Calculated properties

BEEF-vdW predicts that Cs2ZnGe3Se8 (P212121) has a formation energy per atom of -0.68 eV atom⁻¹. PBE+U predicts that LuMnO3 (P63cm) has a formation energy per atom of -2.93 eV atom⁻¹. Experimentally, KF (Fm-3m) has a formation enthalpy of -563 kJ/mol, or -2.92 eV/atom (standard enthalpy). revPBE predicts that B1 KF has a formation energy per atom of -2.62 eV atom⁻¹. PBE+D3 gives In2BP3O12 (P6_3/m) a formation energy per atom of -2.12 eV atom⁻¹. Experimentally, RuGa2 (Fddd) has a formation enthalpy of -123 kJ/mol (powder, high-temperature direct synthesis calorimetry). revPBE gives RuGa2 (Fddd) a formation energy per atom of -0.37 eV atom⁻¹. BEEF-vdW predicts that spinel Yb2CdS4 has a formation energy per atom of -1.36 eV atom⁻¹. Experimentally, Ba(IO3)2·H2O (C2/c) has a formation enthalpy of -1337 kJ/mol for Ba(IO3)2(H2O) (monoclinic, 298 K). BEEF-vdW gives Ba(IO3)2·H2O (C2/c) a formation energy per atom of -1.06 eV atom⁻¹. vdW-DF-cx predicts that Na2ZnSn2S6 (Fdd2) has a formation energy per atom of -0.73 eV atom⁻¹.